First-principles data

Al2SeS in P3m1, +1.6% biaxial strain in the (0001) plane | PBE+D3(BJ) | cell parameter a: 3.695 angstrom | cell length c: 15.84 angstrom | mass density: 2.926 g/cm³ | mean nearest-neighbor separation: 2.398 angstrom | shortest Se–neighbor distance in the first coordination shell: 2.442 angstrom | distance from selenium to the furthest atom in its first coordination sphere: 2.443 angstrom
Li2InAlSe4 in I-4 | PET-MAD-S 1.6 (machine-learned potential) | ΔHf: -1.2 eV/atom
lanthanum ruthenium aluminum oxide La3RuAl2O9 in Cmmm | r2SCAN+rVV10 (remark: doubtful) | highest spin magnetic moment among all atomic sites: 0.365 Bohr magnetons
W3MoS8 in P-6m2, +2.4% biaxial strain in the (0001) plane, other dimensions held | PBE+D3(BJ) | CBM effective mass: 0.62 mₑ
NbSnS2Se2, freestanding sheet | WC | E_vac − EF: 5.6 eV
CoGe2NiSi4 in Pm, in the unit cell of CoPt2NiSi4 | PBEsol | average DOS within approximately ±0.2 eV of the Fermi level: 0.461 states/eV per atom
ordered Si0.5Ge0.5 in P3m1 | PBE (remark: without LO-TO splitting) | maximum zone-center phonon frequency (no LO-TO splitting): 464 cm^-1; vs measured: Si0.5Ge0.5 (diamond-type random alloy, Fd-3m): highest zone-centre phonon = 490 cm⁻¹ (film, 300 K, Raman scattering)
cadmium aluminum oxide CdAl4O7 in C2/c, uniaxial strain ε = -1.2% along [100] | r2SCAN | distance from aluminum to the furthest atom in its first coordination sphere: 1.797 angstrom | mean transverse strain ε_trans: 0.367 %
FeVS2Te2, freestanding sheet | MS2 | average DOS within approximately ±0.2 eV of the Fermi level: 0.231 states/eV per atom | spin polarisation of the electronic states near the Fermi level: 22.52 % | highest spin magnetic moment among all atomic sites: 0.575 Bohr magnetons
NbTiSi4 in F222, at 2.5 GPa | vdW-DF2 | theoretical electronic band gap: 0.0 eV
TiMoN2 in P-6 | LDA (remark: doubtful) | average DOS within approximately ±0.4 eV of the Fermi level: 0.241 states/eV per atom
ZrTiGe2 in Pmn21 | PET-OMat-S (machine-learned potential) | modulus of rigidity (Hill average): 62.44 GPa | VRH-averaged elastic modulus E: 160.3 GPa
intermetallic CoAuCuIn in F-43m, (110) plane strained biaxially by -2.4% | PET-OMat-S (machine-learned potential) | strain energy: 13.15 meV atom⁻¹ | average in-plane stress (tensile positive): -6.118 GPa
ScTaP2Cl2 in R-3m | PBE | ΔHf: -0.5 eV/atom
RbCSeF3 in P21/c | PBEsol | CBM effective mass: 0.48 mₑ
NbPb2C2Sn in Imm2, pressure: 3 GPa | PET-OMat-S (machine-learned potential) | atomic volume: 20 Å³/atom